First-principles data

LiCrBr4 (#13) by HSE => theoretical Eg^dir 2.94 eV, theoretical SOC-corrected band gap 2.91 eV
double perovskite Sr2HoSbO6 by r²SCAN (remark: 4f moments left out) => total magnetic moment per atom 0.00 μB per atom
CdAlSbSe (#31) by r²SCAN+rVV10 => volume per atom 28.5 A^3/atom
NaNb3O8 (#14) by first-order quasi-harmonic phonons in HSE06 (with r²SCAN's k-mesh correction) => mean atomic volume at 300 K from the HSE06 hybrid functional with lattice vibrations included 12.34 A^3/atom, HSE06 share of the thermal expansion from γ > 0 modes offset by γ < 0 modes at 300 K 1 % [observed: NaNb3O8 (Pmmn): volume 14.05 Å³/atom (diffraction)]
Ga3AlN4 (Cm) by r²SCAN => density 5.45 g/cm^3, energy relative to the most stable decomposition products 4 meV atom⁻¹, E_coh 4.80 eV/atom
Ti3InC2 MAX phase by r²SCAN => compression modulus 161 GPa
MgHgSe2 (#115), start: r²SCAN by G0W0 from r²SCAN => minimum direct band gap Eg (G0W0 on r2SCAN) 1.84 eV, r2SCAN-based G0W0 direct–fundamental gap difference 0.00 eV
Na2HgO2(110) surface (#139) by r²SCAN+rVV10 => surface energy 0.43 J/m²
Ba3Ti3O6(BO3)2 (#157) by r²SCAN (remark: with a line 92% as strong at 339 cm⁻¹) => frequency of the most intense Raman mode in the 120–400 cm⁻¹ range 226 cm⁻¹
Hf4Al5 (I4/mmm), (001) surface by r²SCAN => E_vac − EF 3.93 eV
L10 MnPd by r²SCAN => rigidity modulus 74 GPa, elastic modulus 188 GPa
A15 Mo3Pt (Pm-3n) by r²SCAN => theoretical E_gap 0.00 eV [observed: band gap 0 eV (A15, a metal, no gap)]
Cu2CoTeO6 (#24) by r²SCAN+U+rVV10 => compression modulus 171 GPa
Ag4HgGe2S7 (#9) by r²SCAN+rVV10, harmonic => r2SCAN minimum phonon frequency ω_min over cell-doubling modes (< 0 if imaginary) 17 cm⁻¹, frequency of the top phonon branch at Γ at the r2SCAN level, ignoring LO-TO splitting 421 cm⁻¹, lowest zone-center optical phonon frequency from r2SCAN (imaginary modes shown as negative) 19 cm⁻¹, phonon DOS centroid (r2SCAN) 179 cm⁻¹, zero-point energy (r2SCAN) 33.2 meV atom⁻¹, first phonon band gap edge ratio from r2SCAN (upper/lower, 1 when there is no gap) 1.15
cubic pyrochlore Y2Ge2O7, temperature: 300, mass of: Y, mass: 30.0 by Boltzmann equation in the hybrid HSE06, with Y's mass set to 30 => orientationally averaged κph at T = 300 K from the BTE with HSE06 force constants and an artificial mass for one element 7.72 W/(m K), largest eigenvalue of the κl tensor at 300 K (Peierls–Boltzmann equation, HSE06, mass of one species rescaled) 7.72 W/(m K), HSE06 Boltzmann-transport lattice thermal conductivity κl along the poorest-conducting direction at 300 K after mass substitution on one element 7.72 W/(m K), ratio of maximum to minimum directional lattice thermal conductivity at 300 K from the Boltzmann transport equation with HSE06 and a modified atomic mass for one element 1.00, mean lattice thermal conductivity κl at 300 K from HSE06 Boltzmann transport, with all elements monoisotopic and one assigned a different mass 7.79 W/(m K), HSE06-BTE average phonon linewidth normalized by frequency at 300 K with mass substitution on one element 2.33 %
Hf3Rh (I-42m) by r²SCAN => formation energy -0.44 eV/atom
Ca5Au4 (#14) by r²SCAN+rVV10 => density 7.09 g/cm^3, energy relative to the most stable decomposition products 0 meV atom⁻¹, E_coh 3.68 eV/atom, DOS at the Fermi level 0.49 per eV per atom
MgZnTe2 (P-4m2) by r²SCAN => electronic part of the relative permittivity at the r²SCAN level 6.26
InSnO3 (#162) by PBEsol, with HSE06's band energies => product of the electron mobility and the 3/2 power of the relative DOS effective mass 26 cm2/V·s, electron mobility along the c axis 210 cm2/V·s
La3CuSnSe7 (#173) by r²SCAN+rVV10 => formation energy -1.65 eV/atom
TaAl2(210) surface (#62) by r²SCAN => E_vac − EF 4.52 eV
Sc4ZrN5 (#87) by r²SCAN => total magnetic moment per atom 0.00 μB per atom
LaCu6Si2 (#123) by r²SCAN => volume per atom 14.6 A^3/atom
BaMgO2 (#152) by B3LYP => total magnetic moment per atom 0.00 μB per atom
Th2Hg3Sn3 (Pmmm) by r²SCAN => density 11.32 g/cm^3, energy relative to the most stable decomposition products 9 meV atom⁻¹, E_coh 3.28 eV/atom, DOS at the Fermi level 0.55 per eV per atom
Cu2InGaO4 (#164) by r²SCAN => total magnetic moment per atom 0.00 μB per atom
Y3Ge4 (#63) by r²SCAN+rVV10 => density 6.03 g/cm^3, energy relative to the most stable decomposition products -1 meV atom⁻¹, E_coh 5.09 eV/atom, DOS at the Fermi level 0.28 per eV per atom
CdZn4Se5 (#82), temperature: 300 by r²SCAN => r2SCAN BTE lattice thermal conductivity along c at 300 K 8.20 W/(m K)
BaCaCrF7 (#14) by r²SCAN+U => rigidity modulus 24 GPa, elastic modulus 64 GPa
MgAg2Cd (#225) by G0W0 from r²SCAN => τe at 2 eV (G₀W₀) 18.8 fs, G₀W₀ IMFP for 2 eV electrons 22.1 nm, G₀W₀ IMFP for 5 eV electrons 5.36 nm, inelastic lifetime τ of 2 eV holes in the G0W0 approximation 9.1 fs, G0W0 hole inelastic mean free path at 2 eV 11.1 nm
Hf3Te (#82) by r²SCAN => Fermi velocity (RMS average) 1.80 10⁵ m/s, a-axis plasma energy ħω_p 1.60 eV, ωp,b 1.60 eV, plasma energy along the c direction 1.17 eV
Ti2Ta5 (#139) by r²SCAN => density 13.24 g/cm^3, energy relative to the most stable decomposition products 51 meV atom⁻¹, E_coh 6.98 eV/atom, DOS at the Fermi level 1.30 per eV per atom